Computed values

We ran r²SCAN+SOC on LiAgPb2I6 (space group R3) (4 GPa) and found that its mean atomic volume is 33 Å^3/atom.
We ran rev-vdW-DF2 on YZrZn2 (space group Fm-3m) and found that its mean atomic volume is 20 Å^3/atom.
When rutile SnO2 (-3% uniaxial deformation along [110]) is calculated with DFT-PBEsol, the mean atomic volume is 12 Å^3/atom. As measured, unstrained SnO2 (P42/mnm) has a volume of 11.92 Å³/atom (diffraction).
When Cd3PbSTe3 (space group P3m1) is calculated with DFT-r2SCAN, the mean atomic volume is 35 Å^3/atom.
When MgRhPdZn (space group F-43m) is calculated with PET-MAD-S 1.6 (machine-learned potential), the mean atomic volume is 14 Å^3/atom.
We ran DFT-PBEsol on Ba4NiPt (space group P2/m) and found that its mean atomic volume is 41 Å^3/atom.
When LaBiAl2O6 (space group Imm2) (+3% uniaxial strain along [100]) is calculated with DFT (LDA), the mean atomic volume is 11 Å^3/atom.
We ran LDA+U on GdFe2Si2 (space group I4/mmm) and found that its mean atomic volume is 14 Å^3/atom.